DFT results

Task: estimate the DFT-PBEsol result for Ba3CaS4 (P4/mmm) (remark: without LO-TO splitting).
Answer: highest optical phonon frequency at Γ 281 1/cm

Q: What does MN12-SX give for delafossite AgAlO2 (R-3m)?
A: The computed energy gap is 2.97 eV.
Experiment gives AgAlO2 (R-3m) a band gap of 3.2 eV (3-layer polytype, powder, diffuse reflectance).

Task: estimate the DFT-HSE06 result for Pb3Au2Zn2P4 (P-3m1).
Answer: computed energy gap 0.00 eV

Q: What does HSE06+D3 give for TiSHCl (R3m) (+1.6% biaxial strain in the (0001) plane, other dimensions held)?
A: The computed direct band gap is 2.227 eV, the mh* (harmonic average over directions) is 0.979 mₑ, the energy difference ΔE with respect to the unstrained lattice is 4.957 meV per atom and the average in-plane normal stress (+ tensile, − compressive) is 3.718 GPa.

Q: What does AM05 give for B1 PbS (+1% biaxial strain in the (110) plane)?
A: The computed energy gap is 0.28 eV.
When unstrained PbS (NaCl type, Fm-3m) is measured, the band gap is 0.42 eV (300 K, direct).

Q: What does DFT-r2SCAN give for CoRh₃Sc₂Sn₂ (Fmmm) (+3% uniaxial strain along [100])?
A: The near-Fermi-level density of states (DOS, window half-width ≈ 0.2 eV) is 0.492 states/eV per atom, the energy difference ΔE with respect to the unstrained lattice is 5.081 meV per atom and the uniaxial stress (tension positive) is 3.696 GPa.

Q: What does HSE06+D3(BJ) give for C14H12O8S4 (P-1) (+3.6% uniaxial strain along [100], other dimensions held) (remark: doubtful)?
A: The mh* (harmonic average over directions) is 2.279 mₑ.

Task: estimate the LAK result for Cd4SnSiO8 (P2/m) (at 3 GPa).
Answer: V/N 12.0 Å³/atom

Task: estimate the DFT-PBEsol result for Ir₇Sn (Fm-3m).
Answer: V/N 14.6 Å³/atom

Q: What does revPBE0 give for TeAsI (Cm) (Pm order with 50% unlike pairs) (remark: doubtful: it includes the strain energy of another functional's geometry)?
A: The configurational energy (P21/m ordering taken as zero) is 19.75 meV per atom.

Q: What does SevenNet-0 (machine-learned potential) give for La5Bi4As (Immm) (remark: without LO-TO splitting)?
A: The highest optical phonon frequency at Γ is 135 1/cm.

Task: estimate the DFT-r2SCAN result for Fe₇Ni₂Pd₂Re₃ (P4mm) (remark: doubtful).
Answer: computed energy gap 0.00 eV

Q: What does DFT (LDA) give for Ti2CrIr2NiAl2 (P-4m2)?
A: The bulk modulus B0 is 225 GPa.

Task: estimate the DFT-PBEsol result for CoIr₃Ru₂ (Amm2) (+1% uniaxial strain along [100]).
Answer: V/N 13.3 Å³/atom

Q: What does TASK give for BaO₆PbSn₂ (R32) (remark: doubtful)?
A: The mh* (harmonic average over directions) is 2.314 mₑ.

Q: What does WC give for Co₄CuMo (I422)?
A: The near-Fermi-level density of states (DOS, window half-width ≈ 0.2 eV) is 1.342 states/eV per atom, the spin polarisation near the Fermi level is -42.77 % and the maximum site-projected spin moment is 0.889 μB.

Q: What does MACE-MPA-0 (machine-learned potential) give for AlPd₆Y₂ (C2/m)?
A: The formation energy from the elements is -0.87 eV/atom.

Q: What does DFT (LDA) give for BaCl₅ILiY (P1)?
A: The CBM effective mass is 1.84 mₑ.

Q: What does DFT-r2SCAN give for Ag₂PSbSr₂ (P-6m2) (+3% biaxial strain in the (10-10) plane)?
A: The energy difference ΔE with respect to the unstrained lattice is 12.85 meV per atom and the average in-plane normal stress (+ tensile, − compressive) is 2.550 GPa.

Q: What does EAM (force field) give for Au (Fm-3m) (-2.4% uniaxial strain along [110])?
A: The energy difference ΔE with respect to the unstrained lattice is 2.697 meV per atom and the uniaxial stress (tension positive) is -2.224 GPa.

Task: estimate the DFT-r2SCAN result for AgCd₂GaSe₄ (Pm).
Answer: lattice constant a 6.984 Å, cell parameter along the b axis 4.186 Å, c 7.458 Å, ρ 5.471 g/cm^3, average nearest-neighbor distance 2.498 Å and conventional unit cell angle β 90.61 °
In the lab, AgCd2GaSe4 (orthorhombic wurtzite superstructure) shows a density of 5.763 g/cm³ (calculated from lattice parameters).

Task: estimate the DFT-HSE06 result for H₆MnNaRb₂ (P-3m1).
Answer: magnetic moment 0.20 μB/atom

Task: estimate the mBEEF result for C₅₀H₄₈N₆Se₂ (P-1).
Answer: CBM effective mass 2.60 mₑ

Q: What does DFT-r2SCAN give for CCr₄OZn₂ (P-3m1) (remark: not the ground state; doubtful; without LO-TO splitting)?
A: The highest optical phonon frequency at Γ is 722 1/cm.